DFT (PBEsol) run on trigonal InGaAlAs3 in P3m1, (11-20) facet, t_film = 8.2 Å finished: computed electronic band gap = 1.05 eV
PBE+D3(BJ) run on rhombohedral BiSbSTe2 in R3m, free-standing 2D crystal, 2-layer (remark: doubtful) finished: ionization potential (IP) = 4.47 eV
r2SCAN meta-GGA run on trigonal Ga5AlAs6 in P3m1, point defect Pb(Ga) (site 5 of 5), 1 out of 15 finished: lattice parameter a = 4.035 Å, c-axis length = 19.89 Å, average distance from the impurity site to the 4 nearest atoms = 2.739 Å, lattice volume change on a per-atom basis = 2.696 %
PET-OMAD-S (machine-learned potential) run on trigonal GeBi2Sb2Te7 in P3m1, neutral point defect v(Sb) (site 1 of 2), 36-site supercell, all Δμ = 0 relative to the elemental phases (remark: doubtful: it includes the strain energy of another functional's geometry) finished: E_form = 1.88 eV
DFT (PBE) run on MoSSe, free-standing 2D crystal finished: lattice parameter a = 3.250 Å, lattice parameter b = 5.622 Å, thickness d from the bottommost to the topmost atom = 3.374 Å
DFT-LDA run on rhombohedral HfZrN2I2 in R3m finished: computed electronic band gap = 0.60 eV
DFT (PBE) run on orthorhombic Hf2TiNb2C2N3 in Imm2 (remark: doubtful: it includes the strain energy of another functional's geometry) finished: formation energy per atom = -1.20 eV per atom
PW91 run on Ti2N2O in Cmc21, (010) surface, 9.1 Å film (remark: doubtful: it includes the strain energy of another functional's geometry) finished: γ_surf = 1.41 J m-2
DFT (PBEsol) run on tetragonal TiRuGe in P4/nmm finished: average volume per atom = 15.7 Å³ per atom
DFT (PBE) run on h-TiAl2, neutral point defect v(Al) (site 3 of 3), 36-atom supercell finished: mean outward relaxation of the nearest neighbours around the defect = -0.010 Å, maximum change in position of a host atom = 0.062 Å
DFT (PBE) run on 2H-AlP, (10-10) facet, t_film = 6.7 Å finished: computed electronic band gap = 1.86 eV; vs measured: bulk AlP (F-43m): band gap 2.49 eV (300 K, indirect)
HSE06@PBE run on hexagonal BN in P-6m2 finished: computed electronic band gap = 5.68 eV; vs measured: optical gap 6.04 eV (deep-UV cryogenic micro-photoluminescence of the exciton)